## Y5Sb3 (P63/mcm)
PET-OMAD-S (machine-learned potential) results
formation energy: -1.0 eV per atom
experiment: formation enthalpy = -888.4 kJ/mol (powder, high-temperature direct synthesis calorimetry)

## Li$_4$SrSe$_2$I$_2$ (No. 123)
MACE-MPA-0 (machine-learned potential) results
formation energy: -1.4 eV per atom

## AlB$_2$N$_3$ (No. 63)
rev-vdW-DF2 results
formation energy: -1.0 eV per atom

## La$_8$O$_8$STe$_3$ (No. 123)
MACE-MPA-0 (machine-learned potential) results
formation energy: -3.2 eV per atom

## Sc$_3$CdC (No. 221)
PET-MAD-S 1.6 (machine-learned potential) results
formation energy: -0.6 eV per atom

## anatase TiO2 (I41/amd), started as anatase
revPBE results
remark: doubtful: it includes the strain energy of another functional's geometry
formation energy: -2.9 eV per atom
experiment: formation enthalpy = -939.7 kJ/mol (anatase, 298 K)

## L12 ScPt3 (Pm-3m)
LDA results
remark: doubtful: it includes the strain energy of another functional's geometry
formation energy: -1.0 eV per atom
experiment: formation enthalpy = -0.98 eV/atom

## Cu$_2$Cl$_3$ (No. 167)
LDA results
formation energy: -0.6 eV per atom